GGA-PBEsol run on Ag2HgGeSe3Te (Cm) finished: min. optical phonon freq. at Γ (imag. as negative) = 16.70 cm⁻¹
GAM run on ScPtCoIn (F-43m, cubic) finished: elastic stiffness constant C12 = 86.68 GPa, elastic stiffness constant C44 = 93.85 GPa, highest spin magnetic moment among all atomic sites = 1.365 μB, VRH Poisson's ratio = 0.253, isotropic aggregate VP = 4.509 km/s, isotropic aggregate VS = 2.592 km/s
HSE run on zincblende CdS, +1.6% uniaxial deformation along [111] finished: theoretical band gap = 1.75 eV [measured: unstrained CdS (zincblende, F-43m): band gap = 2.31 eV]
MACE-MPA-0 (machine-learned potential) run on ZrMn2B4 (Imm2, orthorhombic) (remark: doubtful: it relaxed to a cell whose proportions differ from the given one's by over 8%) finished: GH = 141.2 GPa, VRH Young's modulus = 353.2 GPa, highest Γ-point phonon frequency of the simulation cell = 962.2 cm⁻¹, energy of mixing ΔE_mix (reference states: Zr3B4 and Mn3B4, both in space group Immm) = 91.34 meV/atom, VRH Poisson's ratio = 0.250, isotropic aggregate VP = 8.190 km/s
rMS-RPBEl run on CSi3 (P-6m2) finished: near-Fermi-level density of states (DOS, window half-width ≈ 0.2 eV) = 0.130 states/eV per atom
r²SCAN run on BSi2P (I-42d, tetragonal), at 8 GPa finished: min. optical phonon freq. at Γ (imag. as negative) = 211.7 cm⁻¹, directionally averaged lattice thermal conductivity κL at 300 K = 194.0 W/m·K, κL perpendicular to c at 300 K = 193.3 W/m·K, lattice contribution to the c-axis thermal conductivity at 300 K = 195.4 W/m·K, average κL at 300 K (isotopically pure) = 210.4 W/m·K
r²SCAN run on infinite-layer CaCuO2, -1% uniaxial deformation along [100] finished: near-Fermi-level density of states (DOS, window half-width ≈ 0.2 eV) = 0.171 states/eV per atom, average electron speed at the Fermi level = 6.854 10⁵ m/s, ΔE vs. the undeformed cell = 0.942 meV/atom, applied uniaxial stress (σ > 0 for tension) = -2.622 GPa
r²SCAN run on BNbO4 (F-43m, cubic) finished: min. optical phonon freq. at Γ (imag. as negative) = -30.43 cm⁻¹, mean high-frequency relative permittivity = 2.697, direction-averaged n(0) = 1.642, optical anisotropy Δn (ne − no) = 0.000
BEEF-vdW run on CaAgO2 (C2/m) finished: Debye temperature from elastic constants = 386.6 K
PET-OMAD-S (machine-learned potential) run on Ag3Pd (Pm-3m) finished: enthalpy of formation = -0.04 eV atom⁻¹
r²SCAN run on Zr2Si (I4/mcm, tetragonal), +1.6% (001) biaxial strain finished: εzz (z normal to the (001) plane) = -0.911 %
SevenNet-0 (machine-learned potential) run on NiAg4Cu2 (I4/mmm, tetragonal) finished: bulk modulus B0 = 95 GPa
r²SCAN run on BePb4S5 (R-3m, rhombohedral) finished: density = 7.036 g/cm³, average nearest-neighbor distance = 2.833 Å, unit-cell edge length a = 4.006 Å, c-axis lattice parameter = 50.86 Å, ⟨d⟩ from the Be site to its 6 NNs = 2.589 Å
r²SCAN run on Na3InP2 (Ibam) finished: enthalpy of formation = -0.50 eV atom⁻¹
HSE run on Mo2RhNi (P4/mmm) finished: near-Fermi-level density of states (DOS, window half-width ≈ 0.2 eV) = 0.575 states/eV per atom, average electron speed at the Fermi level = 4.478 10⁵ m/s
BEEF-vdW run on BaCu3O4 (Cmmm), +3% biaxial strain in the (010) plane finished: V/N = 16.5 Å³/atom [measured: unstrained BaCu3O4 (Cmmm): volume = 14.97 Å³/atom (diffraction)]